PBEsol gives K1 O4 S1 Tl1 (Pnma, #62) an energy of formation of -1.64 eV/atom.
r2SCAN gives Co1 Pt1 (R-3m, #166) a computed band gap of 0.00 eV. When Co1 Pt1 (phase not stated) is measured, the band gap is 0 eV (metallic, no gap).
r2SCAN predicts that CsGaTiO4 (Pna21) has a density of 3.97 g/cm³, an energy above competing phases of -22 meV/atom and a cohesive energy of 5.43 eV/atom.
an optimally tuned hybrid with spin-orbit coupling gives K2 S3 Sb1 Se2 V1 (P2_1/m, #11) a computed band gap of 2.95 eV.
r2SCAN predicts that Lu3 Nb1 O7 (P1, #1) has a volume of 12.5 Å³/atom.
PBEsol gives pyrochlore yttrium pyrogermanate (Fd-3m, #227) a volume of 11.1 Å³/atom. Experiment gives Y2Ge2O7 (P43212) a volume of 13.01 Å³/atom (295 K, diffraction).
r2SCAN+rVV10 predicts that As2 Ga2 Sc1 Te2 (P-3m1, #164) has a density of 5.11 g/cm³, an energy above competing phases of 213 meV/atom, a cohesive energy of 3.62 eV/atom and a states at Fermi level of 0.26 per eV per atom.
r2SCANh gives Cu1 Mg31 N32 Nb1 Ti7 (P1, #1) a volume of 11.9 Å³/atom.
HSE06 gives O32 S2 Sn13 (Cmmm, #65) a computed band gap with spin-orbit coupling of 2.92 eV, a density of 6.07 g/cm³ and an energy above competing phases of 62 meV/atom.
r2SCAN+rVV10 predicts that Cd1 Mg11 O24 Zn12 (Pm, #6) has a volume of 11.9 Å³/atom.
r2SCAN predicts that Ca1 Cd1 Hf1 S4 (P4_122, #91) has a net moment of 0.00 μB/atom.
r2SCAN+U gives lead nickelate (P6_3/mmc, #194) an energy of formation of -0.93 eV/atom.
HSE06 with spin-orbit coupling where it matters, at 300 K predicts that Be1 Cd1 P4 Sn2 (I-4, #82) has a density-of-states mass of the holes in HSE06 of 0.47 mₑ.
r2SCAN predicts that Ag7ZnGa7ReTe4S12 (P1) has a volume of 23.2 Å³/atom.
r2SCAN gives O9 Pt1 Sr3 Zr2 (P2_1/c, #14) a net moment of 0.00 μB/atom.
PBEsol gives Sb4 Zr5 (P6_3/mcm, #193) a bulk modulus of 119 GPa.
r2SCAN+rVV10 gives LuN (Fm-3m) a bulk modulus of 190 GPa.
PBEsol gives the Au1 La2(012) surface (Pnma, #62) a surface energy of 0.97 J/m2.
r2SCAN gives the Al2 Ni3 Si2(11-20) surface (R-3m, #166) (spin-paired calculation) a surface energy of 1.47 J/m2.
r2SCAN predicts that Ba3Ca2Ge3 (Cmcm) has a density of 4.34 g/cm³, an energy above competing phases of 95 meV/atom, a cohesive energy of 3.36 eV/atom and a states at Fermi level of 0.03 per eV per atom.
r2SCAN gives Li4 Mo4 N7 (R3m, #160) a net moment of 0.00 μB/atom.
HSE06+D3 gives cadmium hydroxychloride (P6_3mc, #186) a computed band gap of 4.09 eV.
r2SCAN predicts that Cu3AsTe4 (P63mc) has a net moment of 0.00 μB/atom.
r2SCAN+rVV10 predicts that pirquitasite (silver zinc tin sulfide) (I-4, #82) (face: (0 0 1)) has a surface energy of the lowest termination of (001) of 0.58 J/m² and a work function of the lowest termination of (001) of 6.17 eV.
r2SCAN+rVV10 gives the (010) surface of HgZn4BeTe6 (Cm) a surface energy of 0.38 J/m2.
r2SCAN+rVV10 gives B1 C35 N2 (Cm, #8) a density of 2.32 g/cm³, an energy above competing phases of 36 meV/atom, a cohesive energy of 7.56 eV/atom and a states at Fermi level of 0.04 per eV per atom.
r2SCAN gives C1 Cd2 V2 (P-3m1, #164) a net moment of 0.00 μB/atom.
r2SCAN gives Tc3Co (Pmmn) a volume of 13.4 Å³/atom.
r2SCAN gives the Cd3 Cu2 Ge4 S12(105) surface (I-4, #82) (remark: may be polar) a surface energy of 0.55 J/m2.
r2SCAN gives the N10 O1 Zr8(0001) surface (R-3m, #166) an ionization energy of 5.90 eV.
PBEsol predicts that Cu6Sn5 (C2/m) has a density of 8.42 g/cm³, an energy above competing phases of 16 meV/atom and a states at Fermi level of 0.33 per eV per atom. Experiment gives Cu6Sn5 (NiAs type, P63/mmc) a density of 8.28 g/cm³.
r2SCAN gives Si4 Ta1 Ti3 (Pm, #6) an energy of formation of -0.72 eV/atom.